Simulation summary

[DFT-PBEsol] tetragonal CaCd₃Mg₂ (space group No. 123): E_form = -0.21 eV atom⁻¹
[rMS-RPBEl] tetragonal Al₅Co (space group No. 123): volume = 14.9 Å³/atom
[DFT-PBEsol] tetragonal AcHNaP (space group No. 129): K0 = 53 GPa
[MS-PBEl] orthorhombic CTi₆ (space group No. 65): average DOS within approximately ±0.2 eV of the Fermi level = 0.756 states/eV per atom
[DFT (LDA)] rhombohedral BaLi₂Pd (space group No. 166), same cell size and shape as BaPdAg₂ (remark: without LO-TO splitting): highest phonon wavenumber at q = 0 (without LO–TO splitting) = 377 1/cm
[SCAN] rhombohedral AsInNSb (space group No. 160): calculated band gap = 0.00 eV
[DFT-PBEsol] orthorhombic Bi₂La₃Te (space group No. 71): volume = 34.4 Å³/atom
[r²SCAN+SOC] monoclinic Cu₅In (space group No. 12): average DOS within approximately ±0.2 eV of the Fermi level = 0.300 states/eV per atom
[DFT-PBEsol] cubic CoCrFeSn (space group No. 216) (remark: doubtful): lowest zone-centre optic mode frequency (negative when imaginary) = 163.1 1/cm
[DFT-HSE06] orthorhombic Ge₄HfTa₄Ti₂Zr (space group No. 38): average DOS within approximately ±0.4 eV of the Fermi level = 0.398 states/eV per atom
[rSCAN] cubic F₆PbW (space group No. 225): volume = 21.6 Å³/atom
[DFT-HSE06] tetragonal Br₄LiNi (space group No. 82) (remark: not the ground state): D_calc = 3.197 g/cm³, mean nearest-neighbour (NN) spacing = 2.345 Å, lattice parameter a = 6.208 Å, length of lattice vector c = 10.38 Å, average of the 4 shortest interatomic distances from the Ni site = 2.302 Å
[DFT-PBEsol] hexagonal cadmium(II) telluride, (11-20) plane strained biaxially by +3%: calculated band gap = 0.39 eV; vs experimental value: CdTe (wurtzite, P63mc): band gap 1.53 eV (nanostructure, micro-photoluminescence)
[r²SCAN+D3(BJ)-ATM] SrAgAsO4 (space group Cmcm): reciprocal of the direction-averaged inverse hole effective mass = 1.464 mₑ
[WC] orthorhombic Ca₃GeO (space group No. 74), (001) plane strained biaxially by +1.5% (remark: doubtful: the gap is so narrow that the bands may be crossed or inverted): calculated band gap = 0.06 eV; vs experimental value: unstrained Ca3GeO (Imma): band gap 0.8 eV (powder, diffuse reflectance)
[B1WC] rhombohedral AlPSeZn (space group No. 160): calculated band gap = 2.93 eV
[DFT-HSE06] trigonal Cd₂MgS₂Te (space group No. 156): calculated band gap = 1.01 eV
[MACE-MPA-0 (machine-learned potential)] cubic MnOSn₃ (space group No. 221) (remark: without LO-TO splitting): highest phonon wavenumber at q = 0 (without LO–TO splitting) = 165 1/cm
[DFT-r2SCAN] monoclinic gallium sesquioxide, +3% (010) biaxial strain, out-of-plane dimension fixed: strain energy = 24.20 meV per atom, mean in-plane stress (negative in compression) = 11.64 GPa
[PET-MAD-S 1.6+D3(BJ) (machine-learned potential)] LuHBrI (space group P63mc): E_form = -1.64 eV atom⁻¹
[DFT-HSE06] orthorhombic Cl₂CuNNa₄ (space group No. 71) (remark: doubtful: it includes the strain energy of another functional's geometry): E_form = -0.92 eV atom⁻¹
[r²SCAN+D4] orthorhombic AuRbS (space group No. 63), same cell size and shape as CsAuS: calculated band gap = 2.25 eV
[DFT-r2SCAN] rhombohedral BiInS₂ (space group No. 160): elastic stiffness c13 = 13.36 GPa, elastic stiffness c33 = 23.20 GPa, elastic stiffness c44 = 8.38 GPa, Poisson's ratio (Voigt–Reuss–Hill average) = 0.279, longitudinal acoustic velocity (polycrystalline average) = 2.634 km s⁻¹, polycrystalline shear wave velocity = 1.457 km s⁻¹
[PET-OMAD-S+D3(BJ) (machine-learned potential)] monoclinic BaO₁₈Pb₂V₆ (space group No. 5): lowest zone-centre optic mode frequency (negative when imaginary) = 37.40 1/cm